PET-OMat-S+D3(BJ) (machine-learned potential) gives the neutral point defect V_{Sc} in Na2YScSe4 (P2/m, monoclinic) (32-atom supercell, referenced to the pure elements) a formation energy of 7.57 eV.
r2SCAN predicts that Cd substituting for Pd in Y4Pd2Ag (R-3m) (1 in 8) has a lattice constant a of 5.002 Å, a lattice constant c of 24.24 Å, a mean distance from the doped site to its 8 nearest neighbours of 3.187 Å and a change in volume per atom of 1.585 %.
PET-OMat-S (machine-learned potential) gives MgBeCd2Te4 (Cm) a formation energy of -0.50 eV/atom.
PBEsol gives La3Rh2In2Ga (Amm2, orthorhombic) a density of states within about 0.4 eV of the Fermi level of 0.750 states/eV per atom, a shear modulus (Hill average) of 24.00 GPa, a Young's modulus (Hill average) of 64.63 GPa, a highest zone-centre vibration of the computed cell of 163.0 cm⁻¹, an energy of mixing from La3Rh2In3 and La3Rh2Ga3 in the P-62m structure of 0.344 meV/atom and a Poisson's ratio (Hill average) of 0.346.
Experiment gives Ba2BiTaO6 (R-3) a band gap of 3.2 eV (film, 40 nm, optical absorption). r²SCAN+rVV10 gives the point defect Ni_{Ta} in rhombohedral Ba2BiTaO6 (1 of 4 replaced) a theoretical widest gap near the Fermi level of 1.073 eV and a theoretical gap between filled and empty levels of 0.000 eV.
r2SCAN predicts that the neutral point defect N_{i} in Ir (C2/m, monoclinic) (cell size N_atoms = 27) has a largest shift of a host atom of 0.329 Å.
PBEsol gives a (11-20)-oriented ordered In1.5Al0.5O3 surface (P-6m2, hexagonal) (3.4 Å thick film) an ionization energy of 6.64 eV.
LDA predicts that Fe6AlGaSi4 (P6/mmm, hexagonal) has a magnetocrystalline anisotropy per volume (positive for an easy axis) of 1.559 MJ/m³, an orbital moment of the most magnetic element of 0.054 μB, an energy of mixing from Fe3GaSi2 and Fe3AlSi2 in the P6/mmm structure of -0.689 meV/atom, a Poisson's ratio (Hill average) of 0.266, a longitudinal speed of sound in a polycrystal of 7.514 km/s and a transverse speed of sound in a polycrystal of 4.245 km/s.
r²SCAN+SOC gives the point defect Br_{Cl} in a sheet of TaGaOCl4 (1 of 16 replaced) an electron affinity of 4.98 eV.
rMS-RPBEl predicts that the neutral point defect V_{B} (next to 2 N) in B4N3P (Amm2, orthorhombic) (cell size N_atoms = 64) (remark: doubtful) has a net spin moment of the cell of 0.326 μB and a largest spin moment on one atom of 0.021 μB.
HSE06 predicts that Zn2Cd3HgS4Se2 (P1, triclinic) has a formation energy of -0.70 eV/atom.
HSE06 gives the point defect Sn_{In} (next to 2 As and 2 P) in InGa3P2As2 (Pmm2, orthorhombic) (1 of 4 replaced) a theoretical widest gap near the Fermi level of 1.333 eV and a theoretical gap between filled and empty levels of 0.000 eV.
PBEsol gives a (110)-oriented TaMo surface (P4mm, tetragonal) (9.0 Å thick film) a work function of 4.64 eV.
r2SCAN gives Li2HfZr3N6 (Cm, monoclinic) a formation energy of -1.74 eV/atom.
vdW-DF2 predicts that the point defect Bi_{Pb} (site 1 of 3) in Pb4Sn4Se3Te5 (Cm, monoclinic) (1 of 8 replaced) (remark: doubtful: it includes the strain energy of another functional's geometry) has a substitution energy of 1.25 eV.
PBEsol gives Ta2Pd9Te (P4/mmm, tetragonal) a density of states within about 0.4 eV of the Fermi level of 0.490 states/eV per atom.
rVV10 gives a (001)-oriented Ti2ZnN surface (Cmcm, orthorhombic) (8.3 Å thick film) a work function of 4.08 eV.
LDA gives a (101)-oriented ordered Ti2Ge0.5Si0.5 surface (P4/mcc, tetragonal) (7.7 Å thick film) (remark: doubtful: it includes the strain energy of another functional's geometry) a surface energy of 2.33 J/m2.
r2SCAN gives a (11-20)-oriented NiCuAl2 surface (R3m, rhombohedral) (6.8 Å thick film) a work function of 4.25 eV.
r2SCAN gives Ta3Nb5As3P5 (Cm, monoclinic) a density of states within about 0.4 eV of the Fermi level of 0.201 states/eV per atom.
HSE06 predicts that a (001)-oriented Cu2ZrSSeTe surface (C2/m, monoclinic) (21.1 Å thick film) has a mean distance to the nearest neighbour of 2.447 Å, a distance between the film's outermost nuclei of 20.11 Å and a shortest distance between two atoms of 2.362 Å.
GAM gives a (11-20)-oriented PtAu2 surface (P-3m1, trigonal) (7.1 Å thick film) a work function of 4.84 eV.
GAM predicts that Mn2HfZr2S8 (C2/m, monoclinic) has a largest spin moment on one atom of 4.465 μB and an energy of mixing from Mn2Zr3S8 and Mn2Hf3S8 in the C2/m structure of -2.363 meV/atom.
r2SCAN predicts that a (110)-oriented MgZrPtPd surface (F-43m, cubic) (6.9 Å thick film) has a theoretical band gap of 0.00 eV.
HSE06 predicts that the neutral point defect V_{O} (next to 1 Mo) in La2GeMoO8 (I-4, tetragonal) (cell size N_atoms = 24) has a theoretical widest gap near the Fermi level of 2.145 eV and a theoretical gap between filled and empty levels of 1.553 eV.
PBEsol gives the neutral point defect V_{O} in Sc4InBiO (P2_1/m, monoclinic) (28-atom supercell, referenced to the pure elements) (remark: doubtful: it relaxed to a cell whose proportions differ from the given one's by over 8%) a formation energy of 6.15 eV.
PBEsol predicts that the neutral point defect Cu_{i} in HfZrCu2Sn4 (P4mm, tetragonal) (32-atom supercell, referenced to the pure elements) has a formation energy of 1.00 eV.
PET-OMAD-S+D3(BJ) (machine-learned potential) predicts that the point defect Sb_{Sn} in In2SnS (I-42d, tetragonal) (1 of 8 replaced) has a substitution energy of -0.14 eV.
HSE06+D3(BJ) gives P substituting for Se in Zr3S4Se2 (P-3m1) (1 in 14) (remark: doubtful: the k-mesh, or the interpolation on it, may be too coarse) a theoretical widest gap near the Fermi level of 1.117 eV.
HSE06 predicts that SrSnHf2O6 (R3, rhombohedral) has a lattice constant a of 5.515 Å and a lattice constant c of 18.24 Å.
r2SCAN predicts that a (110)-oriented Zr2TaFe surface (P4mm, tetragonal) (8.8 Å thick film) has a net magnetic moment of 0.16 μB/atom.
Stillinger-Weber (force field) gives Cd4SSeTe2 (Amm2, orthorhombic) a bulk modulus of 48 GPa.